Simulation summary

With MACE-MPA-0 (machine-learned potential), we obtain for orthorhombic In3PAsSb (Imm2) (remark: without LO-TO splitting) a maximum zone-center phonon frequency (no LO-TO splitting) of 282 1/cm. Calculations on TiW (Cmmm) (+3.6% uniaxial strain along [001]) with DFT-LDA (remark: without LO-TO splitting) yield a maximum zone-center phonon frequency (no LO-TO splitting) of 236 1/cm. Calculations on tetragonal lithium gallium oxide (P4/mmm) with DFT-LDA (remark: without LO-TO splitting) yield a maximum zone-center phonon frequency (no LO-TO splitting) of 693 1/cm. Calculations on L12 MgAg3 (Pm-3m) (+1.5% biaxial strain in the (001) plane, other dimensions held) with GGA-PBEsol (remark: without LO-TO splitting) yield a maximum zone-center phonon frequency (no LO-TO splitting) of 216 1/cm. With r²SCAN, we obtain for trigonal Al2ScN3 (P3m1) (remark: without LO-TO splitting) a maximum zone-center phonon frequency (no LO-TO splitting) of 831 1/cm. With PET-MAD-S 1.6 (machine-learned potential), we obtain for TiTaNbN3 (Pmm2) (remark: without LO-TO splitting) a maximum zone-center phonon frequency (no LO-TO splitting) of 712 1/cm. Calculations on Li2AgSn (F-43m) with GGA-PBEsol (remark: without LO-TO splitting) yield a maximum zone-center phonon frequency (no LO-TO splitting) of 346 1/cm. With GGA-PBE, we obtain for CsCl-type ruthenium monoaluminide (+1.6% uniaxial strain along [001]) (remark: without LO-TO splitting) a maximum zone-center phonon frequency (no LO-TO splitting) of 307 1/cm. With bond-order (force field), we obtain for trigonal Cd3Se2Te (P3m1) (+3% biaxial strain in the (0001) plane, other dimensions held) (remark: without LO-TO splitting) a maximum zone-center phonon frequency (no LO-TO splitting) of 203 1/cm. Calculations on rhombohedral ordered ZnS0.5Se0.5 (R3m) (+1.6% uniaxial strain along [0001]) with GGA-PBEsol (remark: without LO-TO splitting) yield a maximum zone-center phonon frequency (no LO-TO splitting) of 293 1/cm. With PET-OMat-S+D3(BJ) (machine-learned potential), we obtain for a sheet of Bi2Te2Se (-1% biaxial strain in its plane) (remark: without LO-TO splitting) a maximum zone-center phonon frequency (no LO-TO splitting) of 172 1/cm. Calculations on rock salt magnesium selenide (+1.2% biaxial strain in the (111) plane) with GGA-PBEsol (remark: without LO-TO splitting) yield a maximum zone-center phonon frequency (no LO-TO splitting) of 181 1/cm. Calculations on zinc blende aluminium phosphide (F-43m) with PET-OMat-S+D3(BJ) (machine-learned potential) (remark: without LO-TO splitting) yield a maximum zone-center phonon frequency (no LO-TO splitting) of 443 1/cm. Experiment gives it a zone-centre TO phonon of 439 cm⁻¹ (sphalerite, 298 K). With GGA-PBEsol, we obtain for Ti2Pt2SiGe (P-4m2) (remark: without LO-TO splitting) a maximum zone-center phonon frequency (no LO-TO splitting) of 339 1/cm. With GGA-PBEsol, we obtain for cubic gallium(III) nitride (remark: without LO-TO splitting) a maximum zone-center phonon frequency (no LO-TO splitting) of 534 1/cm. Experimentally, GaN (F-43m) has a highest zone-centre phonon of 552 cm⁻¹. With SevenNet-l3i5 (machine-learned potential), we obtain for alpha-nickel monosulfide (P6_3/mmc) (remark: without LO-TO splitting) a maximum zone-center phonon frequency (no LO-TO splitting) of 299 1/cm. In the lab, NiS (R3m) shows a highest zone-centre phonon of 370 cm⁻¹ (Raman).